First-principles data

When ZrVTi2Si4 (Pmmm) is calculated with LDA (VWN), the density of states within about 0.2 eV of the Fermi energy is 0.658 states/eV per atom. When cubic CsPbBr3 (Pm-3m) (-1% [110] uniaxial strain) is calculated with HSE06@PBE, the theoretical smallest direct gap is 1.953 eV. We ran PBE on orthorhombic Pt2GeSi (Pmn2_1) (pressurized to 5 GPa) and found that its cell volume per atom is 15.6 A^3/atom. We ran PBE on tetragonal MnCo3 (P4/mmm) and found that its net spin moment is 0.00 μB per atom. In the lab, Co0.75Mn0.25 (alloy, Fm-3m) shows a saturation moment per atom of 0.5 μB (magnetisation). When trigonal Rb2PtC2 (P-3m1) is calculated with PBEsol, the cell volume per atom is 25.7 A^3/atom. As measured, it has a volume of 26.08 Å³/atom (diffraction). We ran PET-OMAD-S (machine-learned potential) on HfW2Si6 (C222) and found that its minimum optical phonon frequency ω_min at the Γ point (imaginary modes negative) is 122.5 1/cm. We ran PBEsol on cubic Mn3GaN (Pm-3m) (ferromagnetic (111) planes stacked antiferromagnetically) and found that its net spin moment is 0.00 μB per atom. We ran r2SCAN on hexagonal HfZr (P-6m2) (+3% biaxial strain in (0001), no Poisson relaxation) and found that its density of states within about 0.2 eV of the Fermi energy is 0.767 states/eV per atom and its Fermi-surface average of v_F is 3.788 10⁵ m/s. When trigonal MnNiAs2 (P-3m1) (ε_biax = -3.6% in the (0001) plane) is calculated with optB88-vdW (remark: not the ground state), the theoretical band gap is 0.00 eV. We ran EAM (force field) on rhombohedral CoPt2Al (R3m) and found that its minimum optical phonon frequency ω_min at the Γ point (imaginary modes negative) is 60.05 1/cm. We ran PBE0@PBE on tetragonal Ga2PAs (P-4m2) and found that its theoretical smallest direct gap is 2.630 eV. In experiments on GaP0.5As0.5 (alloy, F-43m), the smallest direct gap is 2.04 eV (polycrystal, 1e+17 carriers per cm³, 300 K, electroreflectance). When Pd is calculated with CHGNet 0.3.0 (machine-learned potential), the cell volume per atom is 15.4 A^3/atom. In experiments on Pd (Fm-3m), the volume is 14.71 Å³/atom (diffraction).